Formula & Space group & Case & Functional & Remark & Result & lab value \\
\hline
MgZnNI & R3m & at 16 GPa & DFT-PBE & - & volumetric strain -15.52 % & - \\
In4PAs2Sb & Cm & -2.25% biaxial strain in the (001) plane & MACE-MPA-0 (machine-learned potential) & - & total energy per atom referenced to zero strain 6.659 meV atom⁻¹; average in-plane stress (σ_xx + σ_yy)/2 (tensile > 0) -1.575 GPa & - \\
Pb2BiAsO6 & P4/mmm & - & DFT-PBEsol & - & N(E) within ~0.2 eV of E_F 0.163 states/eV per atom & - \\
alpha-LaC2 & - & at 8 GPa & DFT-PBEsol & - & (ρλ)_ab 13.52 10⁻¹⁶ Ω m²; ρ_0λ along c 9.363 10⁻¹⁶ Ω m² & - \\
Ga7P6As & Imm2 & - & MACE-MPA-0 (machine-learned potential) & - & Debye temperature from elastic wave velocities 379.1 K & - \\
ordered In2S1.5Te1.5 & C2/m & +1% biaxial strain in the (100) plane & r2SCAN+rVV10 & - & lattice parameter a 19.79 Å; cell length b 4.004 Å; unit cell dimension c 7.132 Å; density 5.548 g/cm^3; average nearest-neighbor distance 2.674 Å; shortest Te nearest-neighbour distance 2.809 Å & - \\
ordered SnS0.25Se0.625Te0.125 & Pm & - & DFT-PBE & - & hole effective mass (harmonic mean over directions) 0.323 m_0 & - \\
As4MnOs2O14 & P-1 & - & PBE+U & - & lattice parameter a 5.316 Å; cell length b 6.991 Å; unit cell dimension c 7.881 Å & - \\
InAlN2 & I-42d & - & mBJ & - & calculated minimum direct band gap 2.288 eV & Al0.5In0.5N (alloy, wurtzite, P63mc): optical gap 2.56 eV (film, sputtered on sapphire, degenerate n-type 10^20-10^21 cm-3, Burstein-Moss shifted) \\
AuSbSSe & R3m & at 1 GPa & HSE06@PBE & - & calculated E_g 0.86 eV & - \\
ScInYGaN4 & P2/m & -1.6% uniaxial strain along [100] & DFT-PBEsol & - & total energy per atom referenced to zero strain 2.929 meV atom⁻¹; uniaxial stress (tension positive) -4.646 GPa & - \\
monoclinic NaOH & P21/m & +3% uniaxial strain along [010] & DFT-PBEsol & - & calculated minimum direct band gap 2.985 eV & - \\
NbZrN2 & P-6m2 & - & DFT-PBEsol & - & N(E) within ~0.2 eV of E_F 0.378 states/eV per atom & - \\
ZrTaTi2Si4 & Cmmm & -2.25% biaxial strain in the (001) plane & optB88-vdW & - & calculated E_g 0.00 eV & - \\
wurtzite CuI & - & - & MACE-MPA-0+D3(BJ) (machine-learned potential) & - & mean atomic volume 26.6 Å^3/atom & volume 28.51 Å³/atom (diffraction) \\
rock salt CaO & Fm-3m & - & DFT-PBEsol & - & mean atomic volume 13.5 Å^3/atom & volume 13.97 Å³/atom (293 K, diffraction) \\
hcp Ir & P63/mmc & at 20 GPa & TPSS & - & calculated E_g 0.00 eV & Ir (phase not stated) at ambient pressure: band gap 0 eV (metallic, no gap) \\
diamond cubic Si & Fd-3m & - & DFT (LDA) & - & VRH Poisson's ratio 0.223; Vickers hardness (empirical model) 9.944 GPa; longitudinal sound velocity v_l (polycrystalline) 8.800 km/s; polycrystalline transverse sound velocity 5.256 km/s; Debye temperature from elastic wave velocities 642.7 K & Poisson's ratio 0.279, microindentation hardness 1150 kgf/mm², or 11.28 GPa, longitudinal speed of sound 8490 m/s (typical value), transverse speed of sound 5.33 km/s, Debye temperature 649 K (0 K, from elastic constants) \\
PtCd2Zn & P4/mmm & - & DFT (LDA) & - & N(E) within ~0.2 eV of E_F 0.336 states/eV per atom; mean Fermi velocity ⟨v_F⟩ 9.715 10⁵ m/s & - \\
HfFe5Sn2Ge2 & Cm & - & DFT-r2SCAN & - & calculated E_g 0.00 eV & - \\
CsS2 & I4/mmm & - & DFT (LDA) & - & mean atomic volume 31.2 Å^3/atom & - \\
NbAlCoNi & Pmmm & on the lattice of NbRuCoNi & PET-OMat-S (machine-learned potential) & without LO-TO splitting & maximum zone-center phonon frequency (no LO-TO splitting) 411 cm-1 & - \\
spinel Y2CdS4 & - & - & DFT (LDA) & doubtful: the differences between the cells may be largely numerical noise or rounding & CBM effective mass 0.21 m_0 & - \\
ordered PbZr0.5Ti0.5O3 & I4mm & - & SCAN & - & calculated E_g 2.67 eV & - \\